Calculated properties

PBEsol predicts that CoPtNiAl3 (P4mm, no. 99) has a formation energy per atom of -0.73 eV per atom.
When AuZn (Pm-3m) is measured, the formation enthalpy is -46.1 kJ/mol (298 K). WC predicts that B2 AuZn has a formation energy per atom of -0.25 eV per atom.
PBEsol predicts that Re3Os (Pm-3n) has a formation energy per atom of 0.22 eV per atom.
r2SCAN gives W2GeSi (P-6m2) a formation energy per atom of 0.10 eV per atom.
PBE+D3(BJ) gives Al3N2P (Imm2) (remark: doubtful: it includes the strain energy of another functional's geometry) a formation energy per atom of -1.03 eV per atom.
PET-OMAD-S (machine-learned potential) predicts that TiZr2N3 (I4/mmm, no. 139) has a formation energy per atom of -1.92 eV per atom.
As measured, CdSe (P63mc) has a formation enthalpy of -143.1 kJ/mol (α, 298 K). rSCAN gives hexagonal cadmium selenide a formation energy per atom of -0.75 eV per atom.
As measured, RuAl (Pm-3m) has a formation enthalpy of -109 kJ/mol (calorimetry). PBE predicts that B2 RuAl (Pm-3m) has a formation energy per atom of -0.65 eV per atom.